Calculated properties

PBEsol run on FeCo₄Cu₈ intermetallic in C2/m, 8 GPa finished: unit-cell edge length a = 7.871 Å, lattice parameter b = 3.441 Å, unit-cell parameter c = 10.24 Å, mass per unit volume = 9.617 g/cm3, average distance from each atom to its closest neighbor = 2.421 Å, mean bond length between the Cu site and its 12 nearest neighbours = 2.471 Å
HSE06 run on MgTiF₆ (magnesium titanium fluoride) in P3̄1c, uniaxial [0001] strain of +3% finished: unit-cell edge length a = 4.993 Å, unit-cell parameter c = 9.477 Å, mass per unit volume = 3.022 g/cm3, average distance from each atom to its closest neighbor = 1.891 Å, min. Mg–1NN distance = 2.011 Å, longest Mg–neighbour distance in the first coordination sphere = 2.011 Å
r²SCAN run on Nb₃Ir intermetallic in Pm3̄n, uniaxial [111] strain of -1% finished: unit-cell edge length a = 5.142 Å, mass per unit volume = 11.51 g/cm3, average distance from each atom to its closest neighbor = 2.644 Å, min. Ir–1NN distance = 2.863 Å, longest Ir–neighbour distance in the first coordination sphere = 2.886 Å, mean transverse strain ε_trans = 0.339 % [experiment: unstrained Nb3Ir (Pm-3n): a = 5.135 Å (experimental value quoted from ICSD 640833), density 11.52 g/cm³]
r²SCAN run on AgInGa₅ intermetallic in P4/mmm, +2.4% biaxial strain parallel to (110) finished: unit-cell edge length a = 4.057 Å, unit-cell parameter c = 8.507 Å, mass per unit volume = 6.790 g/cm3, average distance from each atom to its closest neighbor = 2.807 Å, min. Ag–1NN distance = 2.778 Å, longest Ag–neighbour distance in the first coordination sphere = 2.956 Å